First-principles data

Q: What does SevenNet-l3i5+D3(BJ) (machine-learned potential) give for ZrS2O6 (space group P-3m1)?
A: The average volume per atom is 16 Å³/atom.

Task: estimate the MACE-MPA-0 (machine-learned potential) result for Ta8Ru3Cu5 (space group P4mm) (remark: without LO-TO splitting).
Answer: highest phonon wavenumber at q = 0 (without LO–TO splitting) 191 cm-1

Task: estimate the rMS-RPBEl result for B1 N2 Sc1 (space group P3m1, #156).
Answer: calculated bandgap energy 2.4 eV

Q: What does SevenNet-l3i5 (machine-learned potential) give for MnIr3 (space group Cmcm)?
A: The E_form is -0.2 eV per atom.

Q: What does evGW0@r2SCAN give for ordered GeSe0.25Te0.75 (space group Pm, #6)?
A: The calculated min. direct gap is 0.421 eV.

Q: What does PET-MAD-S 1.6 (machine-learned potential) give for Nb1 Se7 Te1 W3 (space group P3m1, #156) (remark: doubtful: it includes the strain energy of another functional's geometry)?
A: The E_form is -0.6 eV per atom.

Task: estimate the DFT (r2SCAN) result for CuGaSeS (space group P-4).
Answer: calculated bandgap energy 0.9 eV
As measured, CuGaSeS (I-42d) has an optical gap of 1.92 eV (absorption).

Task: estimate the DFT (PBEsol) result for Cr1 P1 V1 (space group P-62m, #189) (using the TiCrP cell parameters).
Answer: density of states N(E) averaged over approximately E_F ± 0.2 eV 1.024 states/eV per atom

Task: estimate the hybrid DFT (HSE06) result for Cs6 Nb1 Se8 Ta1 (space group P-43m, #215).
Answer: calculated bandgap energy 2.9 eV

Task: estimate the DFT (PBEsol) result for Ag1 La4 O7 (space group C2/m, #12).
Answer: average volume per atom 15 Å³/atom

Q: What does TM give for Al3 Ni1 Pt2 (space group Ibam, #72) (remark: doubtful: it includes the strain energy of another functional's geometry)?
A: The total energy with respect to the P-4m2-ordered phase is 11.72 meV/atom.

Task: estimate the hybrid DFT (HSE06) result for Cu1 Mg1 Rb1 S2 (space group Cmme, #67).
Answer: calculated bandgap energy 3.6 eV

Q: What does DFT (r2SCAN) give for Ag3AsSe3 (space group R3c) (+0.75% biaxial strain in the (0001) plane)?
A: The m_h* (harmonic average over directions) is 0.477 mₑ.

Q: What does MS-PBEl give for Ca2 S1 Sb2 Sr2 (space group I4/mmm, #139) (shear strain of +2.25% between the [001] and [110] directions)?
A: The m_h* (harmonic average over directions) is 0.382 mₑ, the elastic strain energy is 1.006 meV/atom and the shear stress is 0.421 GPa.

Task: estimate the SevenNet-0 (machine-learned potential) result for ordered In0.125Sc0.875N (space group R-3m, #166).
Answer: Hill-averaged shear modulus G_H 92.25 GPa, isotropic Young's modulus in the Voigt–Reuss–Hill (VRH) scheme 235.2 GPa, elastic stiffness constant C11 311.4 GPa, elastic stiffness constant C12 116.9 GPa, elastic stiffness constant C13 101.1 GPa and elastic stiffness constant C33 305.0 GPa

Q: What does SOGGA give for F1 Se1 Sm1 (space group R-3m, #166) (remark: doubtful: it includes the strain energy of another functional's geometry)?
A: The E_form is -2.4 eV per atom.

Task: estimate the vdW-DF3-opt1 result for O3 Pd1 Sr1 (space group P63/mmc, #194).
Answer: average volume per atom 13 Å³/atom

Q: What does DFT (PBEsol) give for MoCo3Si4 (space group R3) (+0.5% biaxial strain in the (0001) plane)?
A: The calculated bandgap energy is 0.0 eV.

Q: What does HSE06+D3(BJ) give for C4H4TlI3N2 (space group P-1, #2) (P = 2 GPa) (remark: doubtful)?
A: The m_e* is 1.11 mₑ.

Task: estimate the DFT (PBEsol) result for orthorhombic perovskite strontium zirconate (space group Pnma, #62) (+2.4% strain applied along the [100] axis).
Answer: average volume per atom 14 Å³/atom
In the lab, unstrained SrZrO3 (Pnma) shows a volume of 13.79 Å³/atom (diffraction).

Task: estimate the PBEsol+DMFT result for LaRuPbSi (space group P21/m) (+1% uniaxial strain along [010]).
Answer: highest long-lived on-site d-electron moment in the paramagnetic (PM) phase 0.078 Bohr magnetons, largest instantaneous d-shell magnetic moment 1.452 Bohr magnetons and quasiparticle mass enhancement 1.057

Task: estimate the SevenNet-0 (machine-learned potential) result for Co1 Ge2 Hf1 (space group P4/nmm, #129).
Answer: B_0 117 GPa

Q: What does vdW-DF-C09 give for ScCoC2 (space group Amm2)?
A: The density of states N(E) averaged over approximately E_F ± 0.2 eV is 0.390 states/eV per atom.

Q: What does DFT (PBEsol) give for Ba2 La1 O6 Ta1 (space group P21/c, #14) (shear strain of +4.5% between the [001] and [010] directions)?
A: The elastic strain energy is 3.418 meV/atom and the shear stress is 1.577 GPa.

Task: estimate the MACE-MPA-0 (machine-learned potential) result for Fe1 Ni4 Ru1 (space group Pmmm, #47).
Answer: E_form 0.0 eV per atom

Task: estimate the DFT (PBEsol) result for MnAuCu (space group I4mm).
Answer: local orbital moment on the most magnetic species 0.001 Bohr magnetons and Poisson's ratio ν_H in the Hill approximation 0.390

Q: What does MACE-MPA-0 (machine-learned potential) give for Pb3 Se5 Sn2 (space group I4/mmm, #139) (ε_biax = +0.5% in the (001) plane)?
A: The elastic strain energy is 0.503 meV/atom and the average of the two in-plane principal stresses (tension taken as positive) is 0.543 GPa.

Q: What does PBE0 give for Al1 Ba2 P1 Si1 (space group P21/m, #11)?
A: The calculated bandgap energy is 1.4 eV.

Task: estimate the rSCAN result for Cd5 S3 Se1 Te1 (space group R3m, #160).
Answer: density of states N(E) averaged over approximately E_F ± 0.2 eV 0.111 states/eV per atom

Task: estimate the B3LYP result for orthorhombic barium disilicide.
Answer: calculated min. direct gap 1.945 eV
Experiment gives BaSi2 (Pnma) a smallest direct gap of 1.39 eV (film, 500 nm, 295 K, direct absorption edge from photocurrent spectrum).

Task: estimate the DFT (r2SCAN) result for C1 Mo2 Zn2 (space group P63/mmc, #194).
Answer: E_form 0.1 eV per atom

Q: What does GAM give for RuMn3Ag2 (space group Pm)?
A: The net magnetization is 0.7 μB per atom.